Simulation summary

[PET-OMat-S (machine-learned potential)] titanium dioxide (TiO2) (P6_222, No. 180): volume = 20.2 Å³/atom [measured: TiO2 (P42/mnm): volume 10.38 Å³/atom (diffraction)]
[PBEsol] PbGeC2 (P3m1, No. 156) (remark: doubtful: the gap is so narrow that the bands may be inverted): me* = 0.05 m_0
[rigid-ion Morse (force field)] Sr2ZrSnO6 (I4/m, No. 87) (remark: without LO-TO splitting): highest Γ-point phonon frequency = 903 cm^-1
[PET-OMat-S (machine-learned potential)] Bi2FeAlO6 (R3, No. 146), (0001) in-plane biaxial strain of -1% (remark: not the ground state): volume = 12.0 Å³/atom
[r2SCAN+D3(BJ)] ordered In0.5Ga0.5Se (P-6m2, No. 187), (0001) in-plane biaxial strain of -0.8%: reciprocal of the direction-averaged inverse hole effective mass = 0.326 m_0, E_strain = 1.222 meV atom⁻¹, average in-plane normal stress (+ tensile, − compressive) = -0.856 GPa
[r2SCAN] Hf2N2O (I4/mmm, No. 139) (remark: doubtful): me* = 0.34 m_0
[PBE] CuCr2S4 (Fd-3m), started as I41/amd: volume = 17.1 Å³/atom [measured: volume 16.91 Å³/atom (diffraction)]
[LDA] FeSi-type ruthenium monosilicide (P2_13, No. 198): νH = 0.298, vL (polycrystal) = 6.763 km s⁻¹, transverse acoustic velocity vT in polycrystalline form = 3.627 km s⁻¹, elastic Debye temperature θD = 516.1 K
[revPBE] TiSe2, sheet, +1% biaxial strain in its plane (remark: doubtful): work function = 5.23 eV
[PBE+D3(BJ)] In3GaSe3S (P3m1, No. 156), +2% biaxial strain parallel to (0001), zero out-of-plane strain: E_strain = 5.519 meV atom⁻¹, average in-plane normal stress (+ tensile, − compressive) = 1.704 GPa
[BLYP+D3(BJ)] zinc telluride (ZnTe) (P6_222, No. 180): reciprocal of the direction-averaged inverse hole effective mass = 0.307 m_0, arithmetic mean of the Voigt and Reuss shear moduli = 32.52 GPa, polycrystalline Young's modulus (Hill) = 83.58 GPa, νH = 0.285, vL (polycrystal) = 4.121 km s⁻¹, transverse acoustic velocity vT in polycrystalline form = 2.260 km s⁻¹ [measured: ZnTe (F-43m): shear modulus 23.5 GPa, Young's modulus 61.1 GPa, Poisson's ratio 0.3 (isotropic average of measured elastic constants), longitudinal speed of sound 3.8 km/s (298 K); ZnTe (zinc blende, F-43m): hole mass 0.6 m_e (single value)]
[PBEsol] LiTiTe2 (P-3m1, No. 164) (remark: doubtful): Drude plasma energy ħω_p averaged over directions = 2.947 eV, free-carrier plasma energy in the c direction = 1.695 eV, c-axis resistivity–mean free path product = 56.65 10⁻¹⁶ Ω m²
[PBEsol] AgMnO2 (Cmcm, No. 63), (001) in-plane biaxial strain of +2%: volume = 12.6 Å³/atom
[HSE06@PBE] cesium strontium chloride (CsSrCl3) (P1, No. 1), applied [100]–[010] shear of +0.75%: theoretical bandgap energy = 6.27 eV
[HSE06@PBE] ordered Mg0.4Zn0.6O (Cm, No. 8): theoretical bandgap energy = 3.48 eV [measured: Mg0.4Zn0.6O (alloy, wurtzite, P63mc): optical gap 4.35 eV (film, 298 K, direct-gap plot, excitonic edge, barrier layer, optical transmittance)]
[PBE] ordered Mg0.25Cd0.75S (Amm2, No. 38): theoretical bandgap energy = 1.46 eV